Compound  Symmetry  Functional  Result  experiment
Nb₂BaO₄  Pbcm, #57  GW (G0W0@r²SCAN)  calculated band gap Eg 1.38 eV  -
PtLa₄N₂  Cmcm, #63  DFT (r2SCAN)  calculated band gap Eg 0.00 eV  -
Ti₂Zr₂GeSi  P4mm, #99  DFT (r2SCAN)  imaginary part of the interband dielectric function at 0.5 eV 31; imaginary part of the interband dielectric function at 0.75 eV 24; imaginary part of the interband dielectric function at 1 eV 27; imaginary part of the interband dielectric function at 1.25 eV 28; imaginary part of the interband dielectric function at 1.5 eV 27; imaginary part of the interband dielectric function at 2 eV 19  -
B2 iron rhodium  -  DFT (r2SCAN)  volume 13.4 Å^3/atom  volume = 13.41 Å³/atom (diffraction)